When unstrained TiO2 (anatase, I41/amd) is measured, the smallest direct gap is 3.5 eV. HSE predicts that monoclinic titanium dioxide (No. 12) (fixed HfO2 cell) has a computed minimum vertical band gap of 3.649 eV.

DD-RSH-CAM predicts that hexagonal LiNaTe (No. 189) has a computed minimum vertical band gap of 3.508 eV.

evGW0@r2SCAN gives tetragonal AsFNa2Sr (No. 123) a computed minimum vertical band gap of 1.857 eV.

GGA-PBEsol gives hexagonal ClHOSr (No. 186) a computed minimum vertical band gap of 5.007 eV.

Measurements on unstrained Cu2GeS3 (Cc) find a band gap of 1.59 eV (exciton photoluminescence). EV93 gives monoclinic Cu2GeS3 (Cc) (+0.5% biaxial strain in the (010) plane) a computed minimum vertical band gap of 0.428 eV.

HSE06+D3(BJ) gives SiTe2 (Ibam) a computed minimum vertical band gap of 0.657 eV.

HSE predicts that monoclinic Li2NaO6V3 (No. 8) has a computed minimum vertical band gap of 1.481 eV and a mh* (harmonic average over directions) of 1.013 m_0.

evGW@r2SCAN gives PbZnSe2 (Pmn21) a computed minimum vertical band gap of 2.446 eV.

HSE gives monoclinic Cd2MgPbSSe3 (No. 6) (fixed MgCd2HgSSe3 cell) (remark: doubtful) a computed minimum vertical band gap of 2.440 eV.

GGA-PBEsol gives tetragonal AsBaFZn (No. 129) a computed minimum vertical band gap of 0.221 eV.

HSE predicts that tetragonal AgAsGa2Se2 (No. 119) has a computed minimum vertical band gap of 0.886 eV and a mh* (harmonic average over directions) of 0.218 m_0.

GW (G₀W₀@r2SCAN) gives SnGeSi4 (P3m1) a computed minimum vertical band gap of 1.014 eV.